At the PET-OMAD-S (machine-learned potential) level, GaAlNP [P-6m2] shows a formation energy per atom of 0.01 eV/atom. At the DFT-r2SCAN level, defect chalcopyrite HgGa₂Se₄ [I4̄] ((110) in-plane biaxial strain of -2%) shows a c of 10.63 angstrom, a D_calc of 6.104 g/cm³, a mean NN distance of 2.446 angstrom, a minimum first-shell distance around Ga of 2.405 angstrom, a largest Ga–ligand distance in the first coordination shell of 2.420 angstrom and an εzz (z normal to the (110) plane) of 1.454 %. Experimentally, unstrained HgGa2Se4 (defect chalcopyrite, I-4) has a = 5.715, c = 10.78 Å (298 K) and a density of 6.18 g/cm³. At the DFT (LDA) level, monoclinic Mg₅ZnO₆ [C2/m] (uniaxial strain ∥ [100]: -1.2%) shows a conduction-band effective mass of 0.34 m_e. According to SevenNet-0 (machine-learned potential), cubic LiY₂Pt [Fm3̄m] has an atomic volume of 22.0 Å^3/atom. According to GFN1-xTB (tight binding), trigonal ordered Ga₀.₃₇₅Al₀.₆₂₅As [P3m1] ((112̄0) in-plane biaxial strain of +2.4%) has an atomic volume of 23.2 Å^3/atom. At the PBEsol+D3(BJ) level, rhombohedral AsI₃ [R3̄] (uniaxial strain ∥ [11̄00]: -0.8%) (remark: doubtful) shows a hole conductivity effective mass (directional harmonic mean) of 1.100 m_e. At the B3LYP level, zinc-blende GaSb [F-43m] (+3% uniaxial strain along [110], other dimensions held) shows a calculated band gap Eg of 0.49 eV. In experiments on unstrained GaSb (zinc-blende, F-43m), the band gap is 0.68 eV (direct). According to PET-OMat-S (machine-learned potential), orthorhombic NbMnB₂ [Amm2] has a bulk modulus B of 237 GPa. At the DFT-PBE level, NiAsSe [P213] shows a lattice constant a of 5.878 angstrom, a D_calc of 6.952 g/cm³, a mean NN distance of 2.435 angstrom, a minimum first-shell distance around As of 2.422 angstrom and a largest As–ligand distance in the first coordination shell of 2.496 angstrom. Experiment gives it a = 5.845 Å. Experiment gives NiAsSe (jolliffeite, Pa-3) a density of 7.1 g/cm³. According to PET-OMAD-S (machine-learned potential), monoclinic Sn₃Sb₂Te₆ [C2/m] has a bulk modulus B of 38 GPa. According to DFT (LDA), berthierite (FeSb₂S₄) [Pnma] has an atomic volume of 18.8 Å^3/atom. When it is measured, the volume is 21.65 Å³/atom (diffraction). According to MACE-MPA-0 (machine-learned potential), monoclinic ordered NbAs₀.₁₂₅P₀.₈₇₅ [C2] (uniaxial strain ∥ [100]: +1.5%) has an E_strained − E_unstrained of 3.583 meV atom⁻¹ and an axial stress under uniaxial loading (tensile positive) of 4.789 GPa. At the rSCAN level, VTa2NbO8 [Cmmm] (-3% biaxial strain in the (010) plane, other dimensions held) shows a mean density of states in a window of roughly ±0.4 eV centred on EF of 0.339 states/eV per atom, a spin polarization near EF of 38.71 % and a highest spin magnetic moment among all atomic sites of 2.058 μB. According to DFT-PBE, Zn2Al5 [C2/m] has a bulk modulus B of 75 GPa. At the DFT (LDA) level, trigonal Mn₂Sb₂Te₅ [P3̄m1] shows a mean density of states in a window of roughly ±0.2 eV centred on EF of 0.162 states/eV per atom, a spin polarization near EF of 22.14 % and a highest spin magnetic moment among all atomic sites of 4.624 μB. According to SCAN, Li3SbNi2O6 [C2/c] has a highest spin magnetic moment among all atomic sites of 1.647 μB. Experiment gives Li3SbNi2O6 (C2/m) an ordered moment of 1.62 μB (for Ni, at a low temperature, by neutron diffraction, on a powder). According to DFT-PBE, tetragonal PbTiO₃ [P4mm] (uniaxial strain ∥ [001]: -0.8%) has an E_strained − E_unstrained of 0.171 meV atom⁻¹ and an axial stress under uniaxial loading (tensile positive) of -0.218 GPa. At the DFT-PBE level, rhombohedral SnPbGe₂ [R3m] shows a formation energy per atom of 0.15 eV/atom. According to DFT-r2SCAN, alpha-AlF3 [R-3c] (remark: doubtful: two programs disagree under PBEsol) has a hole conductivity effective mass (directional harmonic mean) of 5.126 m_e. According to vdW-DF-C09, orthorhombic BaSrTi₂O₆ [Pmm2] (remark: doubtful: it includes the strain energy of another functional's geometry) has a ΔE vs. Imm2 order of -3.083 meV atom⁻¹. At the DFT (LDA) level, a sheet of Ge2SeTe (+2% biaxial strain in its plane) shows a calculated lowest direct bandgap of 0.822 eV. According to LDA (VWN), cubic PdSb [F4̄3m] (remark: doubtful) has a mean Fermi velocity ⟨vF⟩ of 7.945 10⁵ m/s. According to DFT-PBE, rhombohedral ordered Ge₁.₅Si₁.₅N₄ [R3] ((101̄0) in-plane biaxial strain of -1.2%) has a c of 5.726 angstrom, a D_calc of 4.688 g/cm³, a mean NN distance of 1.766 angstrom, a minimum first-shell distance around Ge of 1.815 angstrom, a largest Ge–ligand distance in the first coordination shell of 1.865 angstrom and an εzz (z normal to the (101̄0) plane) of 0.810 %. According to DFT (LDA), trigonal In₂Al₄NSb₅ [P3m1] (at 3 GPa) has a mean density of states in a window of roughly ±0.4 eV centred on EF of 0.143 states/eV per atom.